ordered CaSn0.75Ge0.25N2 [R-3m] | r2SCAN | volume: 13 Å^3/atom
europium iridium indium germanide (EuIr4In2Ge4) [I-42m] | r2SCAN | volume: 19 Å^3/atom
palladium aluminum boride (Pd6Al2B) [Fm-3m] | r2SCAN | volume: 14 Å^3/atom
indium neptunium oxide (In2NpO6) [P4_2/mnm] | r2SCAN | volume: 13 Å^3/atom
intermetallic Ca2Pt3Al5 [Cmc2_1] | r2SCAN | volume: 18 Å^3/atom
LiSbBr6 [C2/m] | r2SCAN+rVV10 | volume: 36 Å^3/atom
intermetallic MoCr2Pd9 [P4/mmm] | r2SCAN | volume: 15 Å^3/atom
Ba2NpCmO6 [C2/m] | r2SCAN+U | volume: 17 Å^3/atom
niobium rhodium telluride (NbRhTe5) [Cmcm] | r2SCAN+rVV10 | volume: 27 Å^3/atom
tungsten chromium boride (W3CrB4) [Imm2] | r2SCAN | volume: 10 Å^3/atom
intermetallic ScIrAl [Pnma] | r2SCAN | volume: 17 Å^3/atom
Zr2V4Zn3N3 [C2/c] | r2SCAN | volume: 12 Å^3/atom
sulphur (S) [P2_12_12_1] | r2SCAN+rVV10 | volume: 25 Å^3/atom [lab value: S (Fddd): volume = 25.76 Å³/atom (298 K, diffraction)]
nickel(II) metavanadate (NiV2O6) [P4_2/mnm] | r2SCAN+U | volume: 10 Å^3/atom [lab value: NiV2O6 (P-1): volume = 10.88 Å³/atom (diffraction)]
titanium tin antimonide (Ti12Sn3Sb) [Pmmm] | r2SCAN | volume: 18 Å^3/atom
C14H11LiO4 [P-1] | r2SCAN+rVV10 | volume: 10 Å^3/atom
CaInTaO5 [C2/c] | r2SCAN | volume: 15 Å^3/atom
Sr8Sb4OF2 [I4/mmm] | r2SCAN+rVV10 | volume: 29 Å^3/atom
rubidium plutonium oxide (Rb12PuO7) [R-3] | r2SCAN+rVV10 | volume: 39 Å^3/atom
RbSn2BrCl4 [I4/mcm] | r2SCAN+rVV10 | volume: 30 Å^3/atom
Ba2Al7Ge [P-4m2] | r2SCAN | volume: 24 Å^3/atom
FrLi2P [Pmmn] | r2SCAN+rVV10 | volume: 25 Å^3/atom
NiMn(OH)2Cl2 [P3m1] | r2SCAN+U+rVV10 | volume: 13 Å^3/atom
intermetallic ZrCo4Rh [F-43m] | r2SCAN | volume: 13 Å^3/atom